First-principles data

## NbNiCu2 [F-43m]
PET-OMat-S (machine-learned potential) results
bulk modulus: 170 GPa

## GaAl2N3 [P3m1]
GGA-PBE results
calculated band gap: 2.78 eV
experimental value: GaAl2N3 (alloy, P63mc): band gap 4.87 eV (film, optical transmittance and reflectance)

## Ni3Cu3In2 [R-3m]
GGA-PBE results
density of states within about 0.2 eV of the Fermi level: 0.541 states/eV per atom

## Zr4Si3Ge [P2/m]
GGA-PBEsol results
remark: doubtful: it includes the strain energy of another functional's geometry
formation energy: -0.65 eV per atom

## Li2MnNiO3 [P2_12_12_1]
r²SCAN results
net magnetic moment: 0.00 μB per atom

## InIO3 [P6_3]
GGA-PBE results
remark: doubtful
formation energy: -0.39 eV per atom

## Ba2BiTaO6 [R-3], +1% uniaxial strain along [0001]
optB88-vdW results
remark: doubtful
hole mass (harmonic mean over directions): 0.437 m_e

## Ba2TiSnO6 [P4/mmm], -1.6% biaxial strain in the (100) plane
GGA-PBE results
lattice constant c: 8.040 Å
density: 6.612 g/cm³
mean distance to the nearest neighbour: 2.163 Å
shortest distance from Ti to its first shell of neighbours: 1.934 Å
longest distance from Ti to its first shell of neighbours: 2.077 Å
strain normal to the (100) plane: 1.154 %

## HfMoN2 [P4/mmm]
AM05 results
volume: 10.7 Å³ per atom

## Ge2Sb4SeTe7 [Cm], ε_[010] = -1.6%, uniaxial
rVV10 results
remark: doubtful: the gap is so narrow that the bands may be inverted
mean electron effective mass: 0.14 electron masses

## BaMnAsCl [Cm], biaxially strained by +3.6% in the (001) plane
rev-vdW-DF2 results
longest distance from As to its first shell of neighbours: 2.689 Å
strain normal to the (001) plane: -3.046 %

## W2Al [P4_2/mnm], biaxially strained by +0.5% in the (110) plane
GGA-PBE results
lattice constant a: 9.608 Å
lattice constant c: 5.039 Å
density: 14.09 g/cm³
mean distance to the nearest neighbour: 2.572 Å
shortest distance from W to its first shell of neighbours: 2.504 Å
longest distance from W to its first shell of neighbours: 3.183 Å

## MgSnN2 [P3m1], -3% biaxial strain in the (0001) plane
GGA-PBE results
lowest optical phonon at the zone centre (negative if imaginary): 115.1 cm⁻¹

## CdSnSTe [Amm2], in the PbSnSTe lattice
rev-vdW-DF2 results
mean distance to the nearest neighbour: 2.771 Å
mean distance from the Cd site to its first shell of neighbours: 2.515 Å

## TiS2 [P-3m1]
r2SCAN+rVV10 results
remark: doubtful: it includes the strain energy of another functional's geometry
energy relative to the Fd-3m structure: -9.69 meV/atom

## Mo4CoPtNi2 [P4/mmm]
WC results
calculated band gap: 0.00 eV